First-principles data

polar orthorhombic (Pca21) ZrO2 with Sn on 3.12% of the cation sites and uncompensated vacancies on 1.56% of the O sites, stress-free, one quasi-random Zr31SnO63 cell; PBEsol (remark: not checked against measurements); lattice parameter a: 5.267 Å; unit-cell dimension along the b axis: 5.043 Å; c-axis lattice constant: 5.081 Å
Sr-substituted polar orthorhombic ZrO<sub>2</sub> with Sr on 3.12% of cation sites and 1.56% of the O sites vacant to compensate it, (111) epitaxial film, +3% biaxial strain, alloy modeled by one Zr<sub>31</sub>SrO<sub>63</sub> SQS; PBEsol (remark: not checked against measurements); lattice parameter a: 5.325 Å; unit-cell dimension along the b axis: 5.121 Å; c-axis lattice constant: 5.138 Å
Sc-doped rutile TiO<sub>2</sub> with 4 Sc replacing Ti and 2 O vacancies per 8 formula units, lowest in energy of the arrangements tried, relaxed to σ<sub>ij</sub> = 0, P1 space group, indexed on the ideal rutile cell with a ≤ b; PBEsol (remark: not checked against measurements; the rutile cell is probably only metastable); lattice parameter a: 4.274 Å; length of lattice vector b: 4.899 Å; c lattice parameter: 3.149 Å; V<sub>cell</sub>/Z: 32.88 Å³; maximum angular distortion of the unit cell from 90°: 3.5 degrees
Hf-doped wurtzite Al<sub>0.67</sub>Sc<sub>0.33</sub>N with Hf on 12.5% of cation sites and charge-compensating vacancies on 4.17% of cation sites, unstressed, disorder represented by a single Al<sub>24</sub>Sc<sub>16</sub>Hf<sub>6</sub>N<sub>48</sub> quasirandom cell; HSE06 (remark: not checked against measurements); lattice parameter a: 3.390 Å; c-axis lattice constant: 4.787 Å
wurtzite Zn<sub>0.67</sub>Mg<sub>0.33</sub>O with 6.25% uncompensated vacancies on the oxygen sublattice, unstressed, disorder represented by a single Zn<sub>32</sub>Mg<sub>16</sub>O<sub>45</sub> quasirandom cell; r²SCAN (remark: not checked against measurements); lattice parameter a: 3.217 Å; c-axis lattice constant: 5.111 Å
hcp elemental lead in P6<sub>3</sub>/mmc, No. 194; RPBE; lattice parameter a: 3.584 Å; c lattice constant: 5.965 Å; vs measured: a = 3.48, c = 5.59 Å (diffraction)
calcium and hafnium co-doped zinc blende GaN, 12.5 at.% Ca and 12.5 at.% Hf on the cation sublattice, unstressed, disorder represented by a single Ga<sub>36</sub>Ca<sub>6</sub>Hf<sub>6</sub>N<sub>48</sub> quasirandom cell; r²SCAN (remark: not checked against measurements); lattice parameter a: 4.646 Å
zinc blende GaN with Mg on 8.33% of the cation sites and Hf on 8.33% of the cation sites, stress-free, one quasi-random Ga40Mg4Hf4N48 cell; PBEsol (remark: not checked against measurements); lattice parameter a: 4.551 Å
SnAgLi<sub>2</sub> in F-43m, No. 216; PBEsol; lattice parameter a: 6.4824 Å; vs measured: a = 6.552 Å (diffraction)
layered hexagonal GaN co-doped with 16.7 cat% Ca and 16.7 cat% Si, held flat, unstressed, disorder represented by a single Ga<sub>32</sub>Ca<sub>8</sub>Si<sub>8</sub>N<sub>48</sub> quasirandom cell; r²SCAN (remark: not checked against measurements); lattice parameter a: 3.391 Å; c-axis lattice constant: 4.789 Å
16.7 cation% In-doped layered hexagonal AlN (buckling suppressed, dopants filling complete columns parallel to c), Al<sub>40</sub>In<sub>8</sub>N<sub>48</sub> supercell, zero stress; r2SCAN+rVV10 (remark: not checked against measurements); lattice parameter a: 3.353 Å; c-axis lattice constant: 4.338 Å
Mg-substituted polar orthorhombic Hf<sub>0.5</sub>Zr<sub>0.5</sub>O<sub>2</sub> with Mg on 6.25% of cation sites and 3.12% of the O sites vacant to compensate it, (001) epitaxial film, -2% biaxial strain, alloy modeled by one Hf<sub>15</sub>Zr<sub>15</sub>Mg<sub>2</sub>O<sub>62</sub> SQS; r²SCAN (remark: not checked against measurements); lattice parameter a: 5.132 Å; unit-cell dimension along the b axis: 4.955 Å; c-axis lattice constant: 5.154 Å
O-doped wurtzite Al<sub>0.75</sub>Sc<sub>0.25</sub>N with O on 6.25% of anion sites and charge-compensating vacancies on 2.08% of cation sites, (0001) epitaxial film, +3% biaxial strain, alloy modeled by one Al<sub>35</sub>Sc<sub>12</sub>N<sub>45</sub>O<sub>3</sub> SQS; PBEsol (remark: not checked against measurements); lattice parameter a: 3.325 Å; c-axis lattice constant: 4.814 Å
Sc-substituted polar orthorhombic Hf<sub>0.5</sub>Zr<sub>0.5</sub>O<sub>2</sub> with Sc on 6.25% of cation sites and 1.56% of the O sites vacant to compensate it, (001) epitaxial film, -1% biaxial strain, alloy modeled by one Hf<sub>15</sub>Zr<sub>15</sub>Sc<sub>2</sub>O<sub>63</sub> SQS; r2SCAN+rVV10 (remark: not checked against measurements); lattice parameter a: 5.189 Å; unit-cell dimension along the b axis: 4.990 Å; c-axis lattice constant: 5.107 Å
rutile-phase TiO<sub>2</sub>, (111) film biaxially strained by -2%, space group C2/m, indexed on the ideal rutile cell with a ≤ b; r2SCAN+rVV10 (remark: not checked against measurements); lattice parameter a: 4.517 Å; length of lattice vector b: 4.517 Å; c lattice parameter: 2.958 Å; V<sub>cell</sub>/Z: 30.17 Å³; maximum angular distortion of the unit cell from 90°: 1.3 degrees
CeMg2Si2-type Pd<sub>2</sub>BaAs<sub>2</sub>; r²SCAN; lattice parameter a: 4.372 Å; c lattice constant: 5.828 Å; vs measured: a = 4.346, c = 5.758 Å (CeMg2Si2 type)
layered hexagonal Al<sub>0.75</sub>Sc<sub>0.25</sub>N doped with 8.33 cat% Ga, held flat, +2% biaxial strain relative to the wurtzite phase's (0001) plane, one Al<sub>32</sub>Sc<sub>12</sub>Ga<sub>4</sub>N<sub>48</sub> SQS cell; r²SCAN (remark: not checked against measurements); lattice parameter a: 3.292 Å; c-axis lattice constant: 4.429 Å
layered hexagonal GaN doped with 8.33 cat% La, held flat, 0% biaxial strain relative to the wurtzite phase's (0001) plane, one Ga<sub>44</sub>La<sub>4</sub>N<sub>48</sub> SQS cell; PBEsol (remark: not checked against measurements); lattice parameter a: 3.253 Å; c-axis lattice constant: 5.341 Å
180° domain wall parallel to (10-10) in Al<sub>0.704</sub>Sc<sub>0.296</sub>N (wurtzite, P6_3mc), IDB*-type inversion domain wall (zigzag), one random occupation of a 216-site cell; r2SCAN+rVV10; a (single domain): 3.245 Å; unit-cell parameter c in the single-domain state: 4.992 Å
layered hexagonal AlN doped with 16.7 cat% La, held flat, -1% biaxial strain relative to the wurtzite phase's (0001) plane, one Al<sub>40</sub>La<sub>8</sub>N<sub>48</sub> SQS cell; r2SCAN+rVV10 (remark: not checked against measurements); lattice parameter a: 3.213 Å; c-axis lattice constant: 5.333 Å
anatase TiO2 with 2 Al for Ti and 1 O vacancy in 8 formula units, one quasi-random cell, stress-free, space group P-1, the ideal anatase cell's axes a ≤ b; LDA (remark: not checked against measurements; the anatase cell is partly reconstructed; its symmetry isn't settled); lattice parameter a: 3.392 Å; length of lattice vector b: 3.577 Å; c lattice parameter: 10.213 Å; V<sub>cell</sub>/Z: 30.11 Å³; maximum angular distortion of the unit cell from 90°: 13.0 degrees
Mg-substituted polar orthorhombic HfO<sub>2</sub> with Mg on 9.38% of cation sites and 4.69% of the O sites vacant to compensate it, unstressed, disorder represented by a single Hf<sub>29</sub>Mg<sub>3</sub>O<sub>61</sub> quasirandom cell; PBEsol (remark: not checked against measurements); lattice parameter a: 5.185 Å; unit-cell dimension along the b axis: 5.021 Å; c-axis lattice constant: 5.050 Å
perovskite SrTiO3 with 7 Sn for Ti in 8 formula units, one quasi-random cell, stress-free, space group P-1, pseudocubic axes a ≤ b ≤ c; PBEsol (remark: not checked against measurements); lattice parameter a: 4.020 Å; length of lattice vector b: 4.025 Å; c lattice parameter: 4.028 Å; V<sub>cell</sub>/Z: 65.17 Å³; average inter-octahedral bond angle at the shared anions: 157.6 degrees; maximum angular distortion of the unit cell from 90°: 0.1 degrees
(Zn, Si)-codoped w-AlN with Zn on 8.33% and Si on 8.33% of cation sites, (0001) epitaxial film, 0% biaxial strain, alloy modeled by one Al<sub>40</sub>Zn<sub>4</sub>Si<sub>4</sub>N<sub>48</sub> SQS; LDA (remark: not checked against measurements); lattice parameter a: 3.084 Å; c-axis lattice constant: 4.957 Å